| Crystal | Symmetry | Case | Theory | Remark | Result | measured |
|---|---|---|---|---|---|---|
| orthorhombic BaSnZr2O6 (barium tin zirconium oxide) | Pmm2, no. 25 | - | SevenNet-l3i5 (machine-learned potential) | - | mean atomic volume 15.4 Å³/atom | - |
| In3GaAsSb3 | Pmm2 | +0.8% uniaxial strain along [010] | PET-OMat-S (machine-learned potential) | - | strain energy Es 0.383 meV/atom; applied uniaxial stress (σ > 0 for tension) 0.467 GPa | - |
| orthorhombic Ga2AlAs3 (gallium aluminum arsenide) | Imm2, no. 44 | (001)-plane biaxial strain: +2% | GFN1-xTB (tight binding) | - | strain energy Es 4.434 meV/atom; half-trace of the in-plane stress tensor (compression negative) 1.462 GPa | - |
| tetragonal Mn3O4 (manganese oxide) | I41/amd, no. 141 | (100)-plane biaxial strain: +1% | DFT (PBEsol) | not the ground state | mean atomic volume 11.2 Å³/atom | unstrained Mn3O4 (I41/amd): volume 11.21 Å³/atom (diffraction) |